Calculated properties

## orthorhombic YAlO3 (yttrium orthoaluminate) [Pnma]
DFT-r2SCAN results
volume per atom: 10.2 Å³/atom
measured: YAlO3 (P63/mmc): volume = 12.34 Å³/atom (diffraction)

## ScNiC2 [P4/nmm], (001) surface
learned potential, on a structure that it relaxed and DFT didn't results
nitrogen adatom adsorption energy Ead predicted by an ML potential on its own relaxed structure: 0.02 eV
oxygen adatom adsorption energy Ead predicted by an ML potential on its own relaxed structure: -0.18 eV
E_ads(N) − E_ads(O) (MLIP relaxation and energies): 0.20 eV

## strained GaInSb2 with ε = −1.2%
VASP (HSE06, coarse mesh) results
spontaneous radiative recombination coefficient B: 1.08 10⁻¹⁰ cm³/s
log10 of the direct Auger recombination coefficient for electrons: -26.78 cm⁶/s
log₁₀ C_hhe (direct): -26.13 cm⁶/s
min(ΔEΓX, ΔEΓL): 0.273 eV

## LuSeF [Cmcm]
r2SCAN+rVV10 results
magnetic moment: 0.00 μB per atom